GeZrO3 (I4/m) (at 1 GPa) was studied in HSE06@PBE, where its computed smallest direct gap equals 2.869 eV. When CaS (Fm-3m) is measured, the smallest direct gap is 5.34 eV (NaCl structure, 2 K, at X). Within rSCAN, rock-salt calcium sulfide (Fm-3m) is found to have a computed smallest direct gap of 3.677 eV. BaSrHfSnO6 (Pmmm) ([010] axis strained uniaxially by -1.6%) was studied in PBEsol, where its computed smallest direct gap equals 3.611 eV. Within HSE06, AuH4BiO4 (P2/m) is found to have a computed smallest direct gap of 3.728 eV. Experimentally, GeO2 (rutile, P42/mnm) has a band gap of 4.68 eV (10 K, optical absorption). Within LDA, germanium dioxide (Cc) is found to have a computed smallest direct gap of 3.033 eV. Within HSE06@PBE, GeBi2Sb2Te7 (P3m1) ((0001)-plane biaxial strain: +1%) (remark: doubtful: the step to a band edge, which was taken from another method's bands, may not hold here) is found to have a computed smallest direct gap of 0.396 eV. HfZrS4 (P-4m2) was studied in PBEsol, where its computed smallest direct gap equals 0.783 eV. Within HSE06@PBE, SnWO5 (Cc) (2 GPa) is found to have a computed smallest direct gap of 3.480 eV. As measured, unstrained BiSbSe2Te (tetradymite solid solution, R-3m) has a band gap of 0.3 eV (77 K, scanning tunneling spectroscopy). Within PBE+D3(BJ), BiSbSe2Te (R3m) ([1-100] axis strained uniaxially by -2%) is found to have a computed smallest direct gap of 0.179 eV. ZnSnPAs (Pmm2) ([010] axis strained uniaxially by -1%) was studied in revPBE+D3(BJ), where its computed smallest direct gap equals 0.231 eV. As measured, Ga2AlN3 (alloy, P63mc) has a band gap of 4.09 eV (film, photoluminescence peak). Ga2AlN3 (P63mc) was studied in LAK, where its computed smallest direct gap equals 3.182 eV. MgB2H8 (P-3m1) was studied in LDA, where its computed smallest direct gap equals 4.742 eV. Within HSE06@PBE, CdZnTe2 (P3m1) ((0001)-plane biaxial strain: +1.5%) is found to have a computed smallest direct gap of 1.319 eV. Within HSE06@PBE, InAlS3 (R-3) is found to have a computed smallest direct gap of 2.611 eV. Within HSE06@PBE, barium sulfite (P21/m) is found to have a computed smallest direct gap of 5.834 eV. Measurements on C (diamond, Fd-3m) at ambient pressure find a smallest direct gap of 7.5 eV (approximate). Within r2SCAN, C (Fd-3m) (at 3 GPa) is found to have a computed smallest direct gap of 5.862 eV. Within HSE06@PBE, Al4PAs3 (Pmm2) ((001)-plane biaxial strain: +1%) is found to have a computed smallest direct gap of 2.006 eV. Within HSEsol, TiHf2O6 (C222) (under +2.4% shear between [100] and [010]) is found to have a computed smallest direct gap of 6.119 eV. NaNbSe2 (P63/mmc) (+1.2% biaxial strain in the (0001) plane) was studied in PBE, where its computed smallest direct gap equals 1.182 eV. MoSeTe (Pm) was studied in HSE06@PBE, where its computed smallest direct gap equals 1.292 eV. When unstrained Cs2SnCl6 (vacancy-ordered double perovskite, Fm-3m) is measured, the band gap is 3.9 eV. Within HSE06@PBE, vacancy-ordered double perovskite cesium hexachlorostannate (Fm-3m) (+1.5% (001) biaxial strain, out-of-plane dimension fixed) is found to have a computed smallest direct gap of 4.059 eV. Within HSE06@PBE, BaCaF2Cl2 (P4mm) ([001] axis strained uniaxially by +1.6%) is found to have a computed smallest direct gap of 6.463 eV. W2MoO9 (P-3m1) (+2.4% (11-20) biaxial strain, out-of-plane dimension fixed) was studied in HSE06@PBE, where its computed smallest direct gap equals 2.153 eV. Within LAK, Cd6S5Te (P3m1) is found to have a computed smallest direct gap of 0.324 eV. Experimentally, unstrained SnS1.25Se0.75 (alloy, P-3m1) has an optical gap of 1.71 eV (300 K, piezoreflectance). Sn4S5Se3 (Cm) (-1.5% biaxial strain in the (001) plane, other dimensions held) was studied in PBE0@PBE, where its computed smallest direct gap equals 1.829 eV. A two-dimensional (2D) nanosheet of molybdenum disulfide was studied in HSE06@PBE, where its computed smallest direct gap equals 2.155 eV. InGaSe2 (P-6m2) (in the InGaS2 lattice) was studied in LDA, where its computed smallest direct gap equals 0.874 eV. Within GW (G0W0 from LDA), ZrPtSi (F-43m) (-1.5% (001) biaxial strain, out-of-plane dimension fixed) is found to have a computed smallest direct gap of 2.501 eV. cesium tin(IV) iodide double perovskite (under uniaxial strain of -2.25% in the [111] direction, other dimensions fixed) was studied in HSE06@PBE, where its computed smallest direct gap equals 0.883 eV. Cu2ScGaO4 (P-3m1) was studied in GW (G0W0 from PBE), where its computed smallest direct gap equals 2.535 eV. Within PBEsol, ScGaN2 (R-3m) ([0001] axis strained uniaxially by -0.75%) is found to have a computed smallest direct gap of 2.655 eV. AlHf2VO8 (I-4) was studied in PBE, where its computed smallest direct gap equals 1.799 eV.